Crystal, Space group, Case, Method, Remark, Result, lab value
AgTi₃S₃(0001) slab, "P6₃/mmc, hexagonal", 8.9 Å film, LDA, -, surface energy per unit area 0.94 J m-2, -
Ru₆MoW, "P6̄m2, hexagonal", "Ag dopant on a Ru site (AgRu) (site 1 of 2), 8.33% Ag", r²SCAN, -, "a-axis length 5.493 Å; c-axis lattice parameter 4.361 Å; doped-site bond distance d_avg, averaged over the 12 nearest neighbours 2.746 Å; lattice volume change on a per-atom basis 1.111 %", -
Zr₂Hf₂CN₃, "P3̄m1, trigonal", -, GGA-PBE, -, electronic density of states near the Fermi level (within about 0.4 eV) 0.263 states/eV per atom, -
tetragonal silicon(IV) sulfide, -, -, GGA-PBEsol, -, a-axis length 5.491 Å; c-axis lattice parameter 8.618 Å; crystallographic density Dx 2.357 g/cm^3; average nearest-neighbor distance 2.140 Å; min. internuclear distance 2.140 Å, "a = 5.42, c = 8.718 Å (diffraction); SiS2 (Ibam): density = 2020 kg/m³ (298 K)"
V₂ZnCdO₇, "C2, monoclinic", -, PBE0, -, theoretical electronic band gap 4.71 eV, -
A15 niobium stannide, "Pm3̄n, cubic", -, revTPSS, "doubtful: the average over energy may be far from the value at the Fermi level itself, and can even change the other way", electronic density of states near the Fermi level (within about 0.4 eV) 1.156 states/eV per atom, -
beta-indium(II) selenide, -, -, PET-OMat-S+D3(BJ) (machine-learned potential), -, formation energy -0.49 eV per atom, "InSe (rhombohedral, R3m): formation enthalpy = -118 kJ/mol (298 K)"
GeSi₂O₆, "C2, monoclinic", "Ga dopant on a Si site (GaSi), 1 in 8", vdW-DF2, -, net magnetic moment of the simulation cell (spin only) 1 μB; largest local spin magnetic moment μ_spin 0.188 μB, -
HfSeTe, -, two-dimensional structure, rSCAN, -, electron affinity 4.80 eV, -
hafnium zirconate (HfZrO₄), "Pmmn, orthorhombic", -, r²SCAN, -, theoretical electronic band gap 4.78 eV, -
BiAl₄As₂Sb(112̄0) slab, "R3m, rhombohedral", 4.3 Å film, GGA-PBE, -, average nearest-neighbor distance 2.495 Å; extent of the slab's atomic coordinates along the surface normal 3.193 Å; min. internuclear distance 2.420 Å, -
NbSSe, "P3̄m1, trigonal", "As dopant on a Se site (AsSe), 1 in 8", PBE+D3(BJ), -, substitution energy E_sub 1.69 eV, -